formula, symmetry, case, theory, remark, result, expt.
AuInCl4, R-3m, -, PBE+D3(BJ), -, ρ_calc 5.141 g cm⁻³; mean nearest-neighbour (NN) spacing 2.692 Å; unit-cell edge length a 4.033 Å; unit-cell edge length c 62.42 Å; average distance from the Cl site to its 3 nearest neighbors 2.694 Å, -
cubic perovskite KMnF3, Pm-3m, -, SevenNet-0 (machine-learned potential), -, G_Hill 26.55 GPa; E_VRH 68.55 GPa; VRH Poisson's ratio 0.291; longitudinal sound speed in the polycrystalline material 5.274 km/s; polycrystalline shear wave velocity 2.865 km/s; Debye temperature from elastic constants 381.6 K, "shear modulus = 30.96 GPa (cubic perovskite, 298 K, Hill average of single-crystal elastic constants, ultrasonic pulse), Poisson's ratio = 0.294 (perovskite, single crystal, 298 K, Hill average of single-crystal constants, ultrasonic pulse), longitudinal speed of sound = 5.62 km/s (perovskite structure, polycrystal), transverse speed of sound = 3.08 km/s (perovskite structure, polycrystal), Debye temperature = 408.7 K (perovskite, single crystal, 298 K, from elastic constants, from Hill average velocities, ultrasonic pulse)"
Y2Al3BN6, P3m1, cell parameters taken from Sc2Al3BN6, RPBE, -, computed min. direct gap 1.715 eV, -
CaTiCd4Sb4, P2/m, -, MACE-MPA-0 (machine-learned potential), -, V/N 27.1 Å^3/atom, -
hafnium nitride (HfN), P63/mmc, -, optB86b-vdW, -, V/N 12.0 Å^3/atom, HfN (Fm-3m): volume = 11.53 Å³/atom (diffraction)
cubic SrSnO3, Pm-3m, -, r2SCAN, -, V/N 13.4 Å^3/atom, SrSnO3 (Pnma): volume = 13.13 Å³/atom (diffraction)
Ti2NbVO8, Pmmm, -2% biaxial strain parallel to (100), PBE, -, magnetization M 0.14 μ_B/atom, -
Na4VO4, I-4, -, LDA, -, V/N 16.8 Å^3/atom, -
ZrSn3S8, R-3m, -, PW91, doubtful: it includes the strain energy of another functional's geometry, formation enthalpy -0.63 eV per atom, -
NiAu2InSn, P3m1, -, LAK, -, computed band gap 0.00 eV, -
LaYN2, P4/mmm, -, LDA, "doubtful: differences from other cells or methods may come from unequal k-meshes, smearings or other settings", lowest zone-center optical phonon frequency (negative if imaginary) -369.6 cm-1, -
fergusonite yttrium niobate, C2/c, "+2.25% strain along the [001] axis, no transverse cell relaxation", PBEsol, -, mh* (harmonic average over directions) 1.677 mₑ; elastic strain energy 5.495 meV/atom; uniaxial stress (tension positive) 6.289 GPa, -
WMoN2, P-3m1, -, PET-OMat-S (machine-learned potential), -, formation enthalpy -0.38 eV per atom, -
lithium tantalate (LiTaO3), P4/mbm, -, MACE-MPA-0 (machine-learned potential), -, energy relative to the R3c phase 92.26 meV/atom, -
CoZnGe4, I4/mcm, -, PBE, -, largest local spin magnetic moment μ_spin 0.000 μ_B, -
In3AlGa2P3As3, P31m, P31m order with 33% unlike pairs, MACE-MPA-0+D3(BJ) (machine-learned potential), -, V/N 24.3 Å^3/atom, -